At the DFT-LDA level, a (0001)-oriented ZrTi₂Ni₉ surface [#166] (18.7 Å film) shows a work function of 5.19 eV.
According to SevenNet-l3i5 (machine-learned potential), YbPd₂ [#227] has a GH of 31.92 GPa, an isotropic Young's modulus in the Voigt–Reuss–Hill (VRH) scheme of 87.18 GPa, an elastic tensor component C11 of 137.1 GPa, an elastic tensor component C12 of 93.71 GPa, an elastic tensor component C44 of 41.34 GPa and a max. Γ phonon freq. (computed cell) of 262.6 cm^-1.
According to HSE06 hybrid DFT, the neutral point defect K_{La} in KLaFe₂O₆ [#123] (40-atom cell) (remark: doubtful) has a total spin magnetic moment of the cell of 30 μ_B.
According to DFT (PBEsol), the neutral point defect Snᵢ in CoSn₈ [#157] (27-atom cell, Co-rich) (remark: doubtful) has a ΔEf of 0.12 eV.
At the HSE06+D3 level, a two-dimensional structure of Al₂Se₅ [#12] (1 layer) shows a valence band maximum below the vacuum level of 6.00 eV.
At the r2SCAN meta-GGA level, cadmium silicon phosphide [#122] shows a me* of 0.34 m_0.
At the r2SCAN meta-GGA level, a (110)-oriented Ti₅Rh₄Pt surface [#123] (8.2 Å film) shows a surface energy per unit area of 2.06 J m⁻².
At the rev-vdW-DF2 level, the point defect Y_{Sc} (5-fold site) in Sc₈Ru₂Al [#8] (1 in 24) (remark: doubtful: it includes the strain energy of another functional's geometry) shows an energy of substitution of 0.12 eV.
According to HSE06 hybrid DFT, a thin film exposing the (101) face of CoAu₅ (about 11 Å thick ({331} on the underlying cubic axes), with Ag for the outermost Au) has a mean density of states in a window of roughly ±0.2 eV centred on EF of 0.285 states/eV per atom, a spin polarisation near the Fermi level of -11.16 % and a maximum site-projected spin moment of 2.409 μ_B.
At the r2SCAN meta-GGA level, the neutral point defect V_{Mo} (site 2 of 2) in Ti₄Mo₃Al₉ [#123] (32-atom cell, from the pure elements) shows a ΔEf of 1.45 eV.
Measurements on MnPt3 (Pm-3m) find an ordered moment of 3.6 μB (for Mn, 77 K, neutron diffraction with magnetization). According to HSE12s, L12 MnPt₃ [#221] has a mean density of states in a window of roughly ±0.4 eV centred on EF of 0.471 states/eV per atom, a spin polarisation near the Fermi level of 7.69 % and a maximum site-projected spin moment of 4.429 μ_B.
At the r2SCAN meta-GGA level, ScZrIn [#194] shows a lattice parameter along the a axis of 5.037 Å, a lattice constant c of 6.157 Å, a crystal density of 6.162 g/cm^3, a mean nearest-neighbor separation of 2.965 Å and a separation of the closest pair of atoms of 2.908 Å.
According to r2SCAN+SOC, the point defect Au_{Zn} in MgAgZn₂ [#139] (1 in 16) (remark: doubtful: it includes the strain energy of another functional's geometry) has an energy of substitution of -0.96 eV.
At the r2SCAN meta-GGA level, the point defect Sb_{Bi} in La₃Sn₄Bi [#140] (1 in 4) shows a mean density of states in a window of roughly ±0.4 eV centred on EF of 0.528 states/eV per atom.
According to PET-MAD-S 1.6 (machine-learned potential), IrBiSe [#14] (remark: without LO-TO splitting) has a highest phonon wavenumber at q = 0 (without LO–TO splitting) of 224 cm^-1.
At the r2SCAN meta-GGA level, a (101)-oriented La₂Sb surface [#129] (4.1 Å film) shows a mean nearest-neighbor separation of 3.062 Å, a film thickness measured between the outermost atomic centers of 2.047 Å and a separation of the closest pair of atoms of 2.988 Å.
According to r2SCAN meta-GGA, a (100)-oriented Ag₄ZnIn₂ surface [#12] (11.6 Å film) has a mean nearest-neighbor separation of 2.745 Å, a film thickness measured between the outermost atomic centers of 10.14 Å and a separation of the closest pair of atoms of 2.618 Å.
At the HSE06 hybrid DFT level, Sn₂CdTeS₂ [#63] shows a mean density of states in a window of roughly ±0.4 eV centred on EF of 0.053 states/eV per atom.
According to vdW-DF-C09, a sheet of LiCrBr4 [P2/m] (3 layers) has a calculated Eg of 0.75 eV.
According to r2SCAN meta-GGA, MoSn₃S₄Te₄ [#8] has a lattice parameter along the a axis of 13.38 Å, a b lattice parameter of 8.104 Å and a lattice constant c of 7.841 Å.
According to r2SCAN meta-GGA, a (100)-oriented Ag₂ZnIn surface [#139] (4.1 Å film) has a mean nearest-neighbor separation of 2.756 Å, a film thickness measured between the outermost atomic centers of 2.974 Å and a separation of the closest pair of atoms of 2.723 Å.
When Li3Sb (P63/mmc) is measured, the volume is 19.88 Å³/atom (diffraction). According to r2SCAN meta-GGA, hexagonal lithium antimonide has an average volume per atom of 19.6 Å^3/atom.
At the HSE12s level, La9AlSn2 [P4/mmm] shows a mean density of states in a window of roughly ±0.4 eV centred on EF of 1.006 states/eV per atom.
At the HSE03 level, a (100)-oriented RuWO₅ surface [#51] (9.6 Å film) shows a calculated Eg of 0.00 eV.